{"formula": "Cd2MnS2Se", "sg": "P3m1", "xc": "SevenNet-l3i5 (machine-learned potential)", "remark": "not the ground state", "Voigt–Reuss–Hill shear modulus [GPa]": 12.83, "E_VRH [GPa]": 35.63, "elastic tensor component C11 [GPa]": 74.32, "elastic tensor component C12 [GPa]": 45.55, "elastic tensor component C13 [GPa]": 38.55, "elastic tensor component C33 [GPa]": 85.05}
{"formula": "chalcopyrite CuInS2", "sg": "I-42d", "experiment": "formation enthalpy = -221.7 kJ/mol", "xc": "DFT (PBE)", "formation energy per atom [eV atom⁻¹]": -0.50}
{"formula": "MgP2TiSe6", "sg": "C2", "xc": "DFT (LDA)", "remark": "not the ground state", "magnetic moment [μB per atom]": 0.08}
{"formula": "Pb2SiSe4", "sg": "P21/c", "case": "-1.5% biaxial strain in the (001) plane", "xc": "DFT (PBEsol)", "maximum first-shell bond length around selenium [Å]": 2.292, "strain perpendicular to the (001) plane [%]": 1.443}